First-principles data

With MACE-MPA-0 (machine-learned potential), we obtain for Ag4TeSe5 (I4/m) a volume of 22.5 Å3/atom.
Calculations on InLi3 (I4/mmm) with rev-vdW-DF2 yield a volume of 18.6 Å3/atom.
Calculations on PtCu6Rh (P-6m2) with DFT-PBEsol yield a volume of 12.2 Å3/atom.
Calculations on Mo2Ti3C2N3 (R3m) (at a pressure of 4 GPa) with PET-OMat-S (machine-learned potential) yield a volume of 9.9 Å3/atom.
Calculations on OsMnSi2 (P2_1) (at a pressure of 6 GPa) with DFT-PBEsol yield a volume of 12.0 Å3/atom.
Calculations on KAgC2N2 (R-3m) with DFT-PBEsol yield a volume of 23.5 Å3/atom. When KAgC2N2 (P-31c) is measured, the volume is 23.02 Å³/atom (diffraction).
Calculations on C7H3F2N (P21/m) with r²SCAN+D3(BJ) yield a volume of 11.3 Å3/atom. Experimentally, it has a volume of 11.80 Å³/atom (172 K, diffraction).
Calculations on AlNiTi6 (Pm-3) (ε_biax = -1% in the (001) plane) with DFT (r2SCAN) yield a volume of 15.5 Å3/atom.
Calculations on Co8Ir (I4/mmm) (at a pressure of 4 GPa) with PET-OMat-S (machine-learned potential) yield a volume of 11.0 Å3/atom.
Calculations on PbBiTe3 (P-31m) with MACE-MPA-0+D3(BJ) (machine-learned potential) (remark: doubtful: it relaxed to a cell whose proportions differ from the given one's by over 8%) yield a volume of 35.1 Å3/atom.
With rVV10, we obtain for F (Cmce) (at 6 GPa) a volume of 10.5 Å3/atom.
Calculations on silver bismuth telluride (R3m) with DFT-PBEsol yield a volume of 35.8 Å3/atom. When AgBiTe2 (P-3m1) is measured, the volume is 29.89 Å³/atom (diffraction).
Calculations on V2FeBaAgNaO8 (P3m1) with PET-OMat-S (machine-learned potential) yield a volume of 14.4 Å3/atom.
Calculations on Pb3Hg2S4Te (R3m) (at 2 GPa) with PET-MAD-S 1.6 (machine-learned potential) yield a volume of 25.1 Å3/atom.
Calculations on ordered WSi1.5Ge0.5 (Amm2) (+2.4% strain applied along the [100] axis) with PET-OMAD-S (machine-learned potential) yield a volume of 14.0 Å3/atom.
With DFT-PBEsol, we obtain for Y2CuAl (P4/mmm) a volume of 21.4 Å3/atom.